First-principles data

We ran LDA on ZrSi3C2Ge2 in P3m1 and found that its density of electronic states g(E) within roughly 0.2 eV on either side of the Fermi level is 0.309 states/eV per atom.
When 4H-ZnS in P63mc (-2.25% biaxial strain in the (0001) plane) is calculated with Stillinger-Weber (force field), the mean atomic volume is 19.4 Å³ per atom. In experiments on unstrained ZnS (4-layer polytype, P63mc), the volume is 19.81 Å³/atom (diffraction).
We ran PBEsol on Sr4Fe4O11 in Cmmm (-1% uniaxial strain along [001]) and found that its net magnetization is 0.74 μ_B/atom.
When PbSi5N8 in F-43m is calculated with PBEsol, the calculated density is 5.840 g/cc, the average nearest-neighbor distance is 1.866 Å, the lattice parameter a is 8.056 Å and the ⟨dNN⟩ (Pb site, 4-fold coordination) is 2.023 Å.
We ran MACE-MPA-0+D3(BJ) (machine-learned potential) on GdGa3O6 in Cm and found that its bulk modulus B0 is 128 GPa.
We ran LDA on InGaO3 in R-3 (at 8 GPa) and found that its theoretical min. direct gap is 2.194 eV. In experiments on InGaO3 (β-Ga2O3 type, C2/m) at ambient pressure, the band gap is 3.3 eV (approximate).
We ran r2SCAN on SrInVO4 in I4mm (at 5 GPa) (remark: doubtful: the cells may be in different spin or electronic states, so their differences needn't come from the stated change) and found that its relative volume variation is -4.109 %.
When a 2D sheet of ThTe3 is calculated with HSE06, the theoretical min. direct gap is 1.615 eV.
We ran optB86b-vdW on VWS4 in Cm (on the lattice of NbWS4) and found that its density of electronic states g(E) within roughly 0.2 eV on either side of the Fermi level is 0.480 states/eV per atom.
When κ-carbide Co3AlC (on the lattice of Co3ZnC) is calculated with PBEsol, the largest local spin magnetic moment μ_spin is 0.000 μ_B.
When FeCoPtNi in Pmmm (+2.4% biaxial strain in the (010) plane, other dimensions held) is calculated with PBEsol, the net magnetization is 1.41 μ_B/atom. In experiments on unstrained FeCoPtNi (alloy, Fm-3m), the saturation moment per atom is 1.452 μB (50 K, isothermal magnetization).
We ran vdW-DF-C09 on TiWO5 in Amm2 (-1.2% biaxial strain in the (001) plane) and found that its mean atomic volume is 12.7 Å³ per atom.